Computed values

[r²SCAN+rVV10] MgZr2N in P6_3/mmc: volume = 18 Å³/atom
[DFT-PBE] Cs2ZrTe3 in Cmcm: volume = 57 Å³/atom
[DFT-PBE] Y2RuIrGa2 in P21/m: volume = 19 Å³/atom
[DFT (r2SCAN)] lanthanum tungsten nitride in C222_1: volume = 21 Å³/atom
[r²SCAN+rVV10] ordered Cs0.5K0.5Au in Fm-3m: volume = 33 Å³/atom
[hybrid DFT (HSE06)] LaCu3Fe4O12 in C2/m: volume = 10 Å³/atom [expt.: LaCu3Fe4O12 (Im-3): volume 10.25 Å³/atom (300 K, diffraction)]
[r²SCAN+rVV10] BiIr2SbS2 in P21: volume = 19 Å³/atom
[r²SCAN+rVV10] Fe2Co3RhSi2 in P-4m2: volume = 12 Å³/atom
[DFT (r2SCAN)] LaTiO3 in R-3c: volume = 12 Å³/atom [expt.: LaTiO3 (Pm-3m): volume 12.05 Å³/atom (diffraction)]
[DFT (r2SCAN)] Ta2Fe3Al in P6_3/mmc: volume = 14 Å³/atom
[DFT (r2SCAN)] Hf5Zr4C in P63/mmc: volume = 21 Å³/atom
[DFT (r2SCAN)] NaTl2InF6 in Fm-3m: volume = 16 Å³/atom
[DFT (r2SCAN)] CsCl-type LaHg in Pm-3m: volume = 30 Å³/atom [expt.: volume 28.85 Å³/atom (diffraction)]
[DFT (r2SCAN)] Ba2SbTe in I41/amd, no spin: volume = 47 Å³/atom
[DFT-PBE] TlAgTe in P63/mmc: volume = 31 Å³/atom [expt.: TlAgTe (Pnma): volume 27.44 Å³/atom (diffraction)]
[DFT-PBE] TmNi2Al3 in P6/mmm: volume = 16 Å³/atom
[DFT-PBE] BaNi2V2O8 in R-3: volume = 13 Å³/atom [expt.: volume 12.58 Å³/atom (diffraction)]
[DFT (r2SCAN)] CeFeSi3 in I4mm: volume = 16 Å³/atom
[HSE06+D3] Tl2AgCuF6 in Fm-3m: volume = 16 Å³/atom
[DFT-PBE] CoB3P5 in Pmma, spin-paired calculation: volume = 12 Å³/atom
[DFT-PBE] Ta3IrB3 in Cmcm: volume = 12 Å³/atom
[DFT (r2SCAN)] UPd2Sn in I4/mmm: volume = 20 Å³/atom
[DFT (r2SCAN)] CsMgBr3 in P63/mmc: volume = 33 Å³/atom
[r²SCAN+rVV10] KHSO4·H2O in P1: volume = 12 Å³/atom
[HSEsol] BaCaI4 in P212121: volume = 41 Å³/atom
[r²SCAN+rVV10] ZrTi2Cl6 in P-31m: volume = 21 Å³/atom
[DFT (r2SCAN)] SrMgC4 in R32: volume = 18 Å³/atom
[r²SCAN+rVV10] Tl3VO4 in I-42m: volume = 20 Å³/atom
[r²SCAN+D4] ScAsO3 in R3m: volume = 14 Å³/atom
[HSEsol] Cu2ZnHfTe4 in P-42m: volume = 27 Å³/atom
[DFT (r2SCAN)] Be2BP2 in P2/m: volume = 13 Å³/atom
[DFT-PBE] NaSrLuCl6 in P-31c: volume = 29 Å³/atom